{"formula": "MgV₂O₆", "sg": "C2/m", "case": "at 4 gigapascals", "xc": "HSE03", "calculated band gap Eg [eV]": 3.60}
{"formula": "ordered InAs₀.₅Sb₀.₅", "sg": "P-4m2", "xc": "LDA", "formation energy [eV/atom]": 0.02}
{"formula": "ZrTaC₂", "sg": "R-3m", "xc": "PBEsol", "density of states within about 0.2 eV of the Fermi energy [states/eV per atom]": 0.284, "Fermi-surface average of vF [10⁵ m/s]": 7.230}
{"formula": "ordered Sc₀.₂₅In₀.₇₅N", "sg": "P3m1", "xc": "HSE06", "calculated band gap Eg [eV]": 1.59}
{"formula": "Ti₃Co₃Ge₂Si", "sg": "P-62m", "xc": "PBE", "net magnetic moment μ [μB per atom]": 0.00}
{"formula": "ZrTiSeS₃O₂", "case": "nanosheet", "xc": "PBEsol", "calculated lowest direct band-gap energy E_dir [eV]": 0.611}
{"formula": "KSr₂AsI₂", "sg": "P-6m2", "xc": "PBEsol", "bulk modulus K [GPa]": 24}
{"formula": "TiB", "sg": "Pnma", "case": "ε_biax = +0.8% in the (001) plane", "experimental value": "TiB (Pnma): a = 6.14, b = 3.06, c = 4.57 Å (polycrystal, Debye-Scherrer X-ray powder diffraction, on the paper's own axes); unstrained TiB (Pnma): density = 4.57 g/cm³", "xc": "PBEsol", "lattice parameter a [angstrom]": 6.109, "cell parameter along the b axis [angstrom]": 3.058, "c [angstrom]": 4.514, "crystal density [g cm⁻³]": 4.621, "nearest-neighbor distance averaged over all atoms [angstrom]": 2.080, "min. Ti–1NN distance [angstrom]": 2.344}
{"formula": "ordered AlSe₀.₅S₀.₅", "case": "nanosheet", "xc": "HSE06", "IP [eV]": 6.65}
{"formula": "enargite-type Cu₃PSe₄", "case": "ε_biax = +1% in the (100) plane", "experimental value": "unstrained Cu3PSe4 (Pmn21): band gap = 1.4 eV (powder, 295 K, diffuse reflectance)", "xc": "PBE+D3", "calculated lowest direct band-gap energy E_dir [eV]": 0.176}
{"formula": "ordered PbS₀.₅Se₀.₅", "sg": "P4/nmm", "xc": "revTPSS", "average electron effective mass [m_0]": 0.13}
{"formula": "In₃GaAl₂Sb₆", "sg": "Cm", "xc": "SevenNet-l3i5+D3(BJ) (machine-learned potential)", "Voigt–Reuss–Hill shear modulus [GPa]": 14.12, "E_VRH [GPa]": 38.30, "Voigt-Reuss-Hill Poisson ratio ν_VRH": 0.356, "Vickers hardness predicted by an empirical model [GPa]": 2.132, "aggregate compressional wave velocity VP [km/s]": 3.478, "polycrystalline transverse sound velocity [km/s]": 1.645}
{"formula": "Sc2TaNbO8", "sg": "C2", "xc": "MACE-MPA-0 (machine-learned potential)", "atomic volume [Å³/atom]": 11.4}
{"formula": "YGaAl₄N₆", "sg": "Cm", "xc": "PBE", "remark": "doubtful: it includes the strain energy of another functional's geometry", "formation energy [eV/atom]": -1.30}
{"formula": "YScN₂", "sg": "C2/m", "xc": "PBEsol", "atomic volume [Å³/atom]": 12.8}
{"formula": "ordered Si₁.₅Ge₀.₅C", "sg": "Cc", "case": "ε_biax = -1.2% in the (001) plane", "xc": "PBEsol", "atomic volume [Å³/atom]": 13.0}
{"formula": "ε-Cu3Sn", "sg": "Pmmn", "case": "-2% uniaxial strain along [001]", "experimental value": "unstrained Cu3Sn (Pmmn): volume = 14.05 Å³/atom (diffraction)", "xc": "BLYP", "atomic volume [Å³/atom]": 15.6}
{"formula": "Ni2NCl", "sg": "P42", "xc": "SevenNet-l3i5 (machine-learned potential)", "bulk modulus K [GPa]": 105}
{"formula": "TlW6O18", "sg": "P6mm", "xc": "PBEsol", "remark": "doubtful", "density of states within about 0.4 eV of the Fermi energy [states/eV per atom]": 0.078}
{"formula": "wurtzite MgO", "sg": "P63mc", "case": "+1.5% biaxial strain in the (0001) plane", "experimental value": "unstrained MgO (Fm-3m): volume = 9.44 Å³/atom (diffraction)", "xc": "rigid-ion Morse (force field)", "atomic volume [Å³/atom]": 11.9}
{"formula": "Nb₂WZrSe₈", "sg": "Imm2", "xc": "LDA", "formation energy [eV/atom]": -0.85}
{"formula": "FePt₂Ni", "sg": "P4/mmm", "xc": "MACE-MPA-0 (machine-learned potential)", "atomic volume [Å³/atom]": 13.8}
{"formula": "S", "sg": "P3₁21", "experimental value": "S (Fddd): volume = 25.76 Å³/atom (298 K, diffraction)", "xc": "PBE", "remark": "doubtful", "atomic volume [Å³/atom]": 32.3}
{"formula": "TiTaO4", "sg": "Pmn21", "case": "+2% biaxial strain in the (100) plane", "xc": "PBEsol", "net magnetic moment μ [μB per atom]": 0.00}
{"formula": "AuAlZr2O6", "sg": "Pmm2", "case": "at 5 GPa", "xc": "PBE", "atomic volume [Å³/atom]": 13.1}
{"formula": "rock-salt KF", "case": "+2% [001] uniaxial strain, lateral dimensions fixed", "experimental value": "unstrained KF (Fm-3m): electronic permittivity = 1.85 (square of refractive index); unstrained KF (cubic, Fm-3m): refractive index = 1.352", "xc": "PBEsol", "softest optical mode frequency at q = 0 (negative if unstable) [cm-1]": 151.3, "mean high-frequency relative permittivity": 2.005, "static refractive index n(0) averaged over directions": 1.416, "optical anisotropy Δn (ne − no)": -0.004}
{"formula": "Hf3ZrO8", "sg": "P1", "case": "+1.5% shear strain between [010] and [001]", "xc": "SevenNet-0 (machine-learned potential)", "strain energy [meV atom⁻¹]": 0.704, "stress in shear [GPa]": 1.277}
{"formula": "BaHg", "sg": "Pm-3m", "xc": "r2SCAN", "atomic volume [Å³/atom]": 35.9}
{"formula": "InS", "sg": "P6₃/mmc", "case": "starting from the NiAs-type structure", "experimental value": "InS (Pnnm): volume = 23.29 Å³/atom (diffraction)", "xc": "PBE+D3(BJ)", "atomic volume [Å³/atom]": 22.2}
{"formula": "Fe₃SnGe", "sg": "R3m", "xc": "MACE-MPA-0 (machine-learned potential)", "softest optical mode frequency at q = 0 (negative if unstable) [cm-1]": 78.02}
{"formula": "murashkoite (FeP)", "case": "ε_biax = +4.5% in the (001) plane", "experimental value": "unstrained FeP (MnP type, Pnma): ordered moment = 0.41 μB (for Fe, double-helix order)", "xc": "PBE", "max. atomic spin moment ms [μ_B]": 0.762}
{"formula": "HfCo3Si4", "sg": "Pm", "xc": "MACE-MPA-0 (machine-learned potential)", "remark": "without LO-TO splitting", "highest Γ-point phonon frequency [cm-1]": 423}